First-principles data

| Formula | Symmetry | Case | experiment | Functional | Remark | Result |
|---|---|---|---|---|---|---|
| (01-12) Y₃CSe₂ surface | No. 164 | - | - | r²SCAN+rVV10 | - | surface energy 0.89 J m-2 |
| Zr₂CAs | No. 194 | - | - | Meep, on r²SCAN+rVV10 | - | wire-grid polarizer extinction ratio at 248 nm 31.7 dB; optical transmission through the wire-grid polarizer (WGP) at 248 nm 44 % |
| Sr₂Sc₂O₅ | No. 64 | - | - | DFT-HSE06 | - | V/N 12.7 Å3/atom |
| Sr₂ScSbO₆ | No. 14 | - | Sr2ScSbO6 (tetragonal): density = 5.49 g/cm³ | DFT-HSE06 | - | computed Eg (direct) 5.80 eV; density 5.61 g/cc; ΔE vs. competing phases -83 meV atom⁻¹ |
| Lu₃Sb₂Se | No. 164 | - | - | DFT-r2SCAN | - | magnetic moment 0.00 μB/atom |
| (1 1 1) Ca₃Au₂Bi₂ surface | No. 65 | - | - | DFT-r2SCAN | - | vacuum work function 3.63 eV |
| HfFeGe | No. 189 | - | - | r²SCAN, from the Fermi surface | - | mean plasma energy ħω_p 2.28 eV |
| M'-type lutetium orthotantalate | - | temperature: 300 | - | Boltzmann equation in r²SCAN+U | - | mean phonon thermal conductivity κph at 300 K calculated using r2SCAN with a Hubbard U correction 4.79 W m⁻¹ K⁻¹; lattice thermal conductivity along the least conductive direction at 300 K (BTE, r2SCAN+U) 3.02 W m⁻¹ K⁻¹; r2SCAN+U Boltzmann-transport phonon thermal conductivity anisotropy factor (highest/lowest direction) at T = 300 K 2.01; average frequency-normalised phonon broadening at 300 K from r2SCAN+U Boltzmann transport calculations 2.27 %; relative contribution of phonon coherences to the lattice thermal conductivity at 300 K (BTE, r2SCAN+U) 7.10 % |
| Mg₂Si₂As₃P | No. 5 | - | - | r²SCAN+rVV10 | - | magnetic moment 0.00 μB/atom |
| PbDy₂Te₄ | No. 10 | - | - | DFT-HSE06 | 4f moments left out | magnetic moment 0.00 μB/atom |
| MnGaGe | P4/nmm | (112) surface | - | DFT-r2SCAN | - | vacuum work function 4.27 eV |
| Sc3GeTe2 | Fddd | - | - | DFT-r2SCAN | - | polarization-dependent reflectance difference (633 nm) 1 points; mean imaginary relative permittivity ε″ due to interband transitions in the 800–2500 nm range 5.2; mean absorption cross section per unit volume of a small sphere in water at wavelengths from 700 to 1350 nm 4.8 μm² per μm³; mean absorption cross section per unit volume of a small sphere in water at wavelengths from 400 to 700 nm 13.7 μm² per μm³ |
| Ca₆SnO₈ | No. 225 | - | - | r²SCANh | - | V/N 14.3 Å3/atom |
| TlPdF6 | P-1 | - | - | DFT-HSE06 | - | computed Eg (direct) 2.36 eV |
| Mg₅Rh₂ | No. 194 | - | volume = 18.09 Å³/atom (diffraction) | DFT-PBEsol | - | V/N 17.9 Å3/atom |
| Na12Hg | Im-3 | - | - | DFT-r2SCAN | - | density 1.74 g/cc; ΔE vs. competing phases 17 meV atom⁻¹; E_coh 1.06 eV/atom; density of states at the Fermi energy 0.45 per eV per atom |